First-principles data

Formula  Space group  Case  Method  Remark  Result  expt.
Ga₃AlPAs₃  #8  +2.4% equibiaxial strain in (010)  PBEsol  -  harmonic mean of the directional hole effective masses 0.114 mₑ; E_strained − E_unstrained 11.85 meV per atom; direction-averaged in-plane stress σ_ip (positive for tension) 3.590 GPa  -
NiAs-type nickel bismuthide  #194  uniaxially strained by +2% along [0001]  PET-OMAD-S (machine-learned potential)  -  lowest optical-branch frequency at the BZ center (negative for an imaginary mode) 95.12 cm^-1  -
TaWC₂  #123  -  PBE  -  average DOS within approximately ±0.2 eV of the Fermi level 0.406 states/eV per atom; Fermi-surface average of v_F 8.293 10⁵ m/s  -
ScTaPd2Ga2  Pmc21  -  r2SCAN  -  mean atomic volume 16 A^3/atom  -
ZrCuAl₂  #129  -  PBE  -  elastic stiffness constant C33 154.0 GPa; elastic stiffness constant C44 56.87 GPa; ν_VRH 0.250; polycrystalline longitudinal sound velocity 5.970 km/s; v_t (polycrystal) 3.448 km/s; Debye temperature from elastic wave velocities 444.7 K  -
Ba₄OBr₆  #186  uniaxially strained by -2.25% along [0001]  B3LYP  -  computed energy gap 5.9 eV  -
BaCaAsI  #25  -  PBEsol  -  formation enthalpy -1.2 eV per atom  -
zincblende titanium(IV) carbide  #216  -  PBE  without LO-TO splitting  maximum zone-center phonon frequency (no LO-TO splitting) 547 cm^-1  -
Li₂TaNbO₆  #12  -  PBEsol  -  configurational energy (C2 ordering taken as zero) -0.614 meV per atom  -
Pd₂InBi  #31  -  r2SCAN  -  formation enthalpy -0.4 eV per atom  -
Y3ScHg4  Im-3m  -  PBE  -  bulk modulus K 67 GPa  -
WSSe  -  sheet  PBE0@PBE  -  computed minimum direct band gap 2.905 eV  -
GeSnC₂  #160  -  PET-OMAD-S (machine-learned potential)  -  mean atomic volume 14 A^3/atom  -
InAl₃N₄  #156  pressurized to 2 GPa  PBEsol  -  relative volume variation -1.085 %  -
alpha-quartz silicon(IV) oxide  -  -2% equibiaxial strain in (0001)  PBE  -  ε(0) 5  unstrained SiO2 (quartz, P3121): static permittivity 4.52
Mo2S3Se  P3m1  +3.6% uniaxial strain along [11-20]  GFN1-xTB (tight binding)  doubtful: it relaxed to a cell whose proportions differ from the given one's by over 8%  computed energy gap 0.6 eV  Mo2S3Se (alloy, P63/mmc): optical gap 1.79 eV (1 layer, photoluminescence)
Ta₂CrC₃  #164  -  PBEsol  -  density ρ 12.24 g/cc; mean distance to the closest neighbouring atom 2.147 angstrom; unit-cell edge length a 3.116 angstrom; length of lattice vector c 7.260 angstrom; mean Cr-site bond distance (CN = 6) 2.099 angstrom  -
tetragonal perovskite lead(II) titanate  -  +1.6% equibiaxial strain in (001)  MACE-MPA-0+D3(BJ) (machine-learned potential)  -  E_strained − E_unstrained 2.828 meV per atom; direction-averaged in-plane stress σ_ip (positive for tension) 2.471 GPa  -
NaMg4LaBi4  P2/m  -  PBEsol  -  m_e* 0.17 mₑ  -
GaAl₃N₄  #156  +3% equibiaxial strain in (0001)  PBEsol  without LO-TO splitting  maximum zone-center phonon frequency (no LO-TO splitting) 779 cm^-1  -
ScYN2  P4/mmm  -  PBE  -  formation enthalpy -1.7 eV per atom  -
RbLiS₂  #156  -  SevenNet-0+D3(BJ) (machine-learned potential)  -  mean atomic volume 26 A^3/atom  -
TaNbO4  Pmmm  +0.5% uniaxial strain along [010]  r2SCAN  -  maximum first-shell bond length around niobium 2.097 angstrom; avg. transverse strain ε_T -0.109 %  -
TlReS₄  #141  pressurized to 3 GPa  revTPSS  -  harmonic mean of the directional hole effective masses 0.507 mₑ  -
TaNbC₂  #164  -  PBEsol  doubtful: it includes the strain energy of another functional's geometry  formation enthalpy -0.7 eV per atom  -
TaSiC₂  #156  -  r2SCAN  doubtful: it includes the strain energy of another functional's geometry  formation enthalpy -0.1 eV per atom  -
SnPt₂Te₆  #164  uniaxially strained by -2.4% along [0001]  PBE+D3(BJ)  -  average DOS within approximately ±0.2 eV of the Fermi level 0.443 states/eV per atom; E_strained − E_unstrained 2.369 meV per atom; σ (uniaxial, tension positive) -1.360 GPa  -
RuO4  C2/c  at 8 GPa  PET-OMat-S+D3(BJ) (machine-learned potential)  -  mean atomic volume 12 A^3/atom  -
Cd5SSe2Te2  R3m  -  PBE  doubtful: the gap is so narrow that the bands may be crossed or inverted  computed minimum direct band gap 0.065 eV  -
rhenium ditelluride (ReTe₂)  -  freestanding sheet  PBEsol  -  average DOS within approximately ±0.2 eV of the Fermi level 0.699 states/eV per atom  -
Ni₃RhAl₄  #229  -  PBE  -  ν_VRH 0.344  -
Sr₄AgCuO₈  #12  -  PBE  -  unit-cell edge length a 13.04 angstrom; b lattice parameter 4.023 angstrom; length of lattice vector c 7.996 angstrom; density ρ 5.403 g/cc; mean distance to the closest neighbouring atom 2.121 angstrom; angle between the a and c axes of the conventional cell 107.9 °  -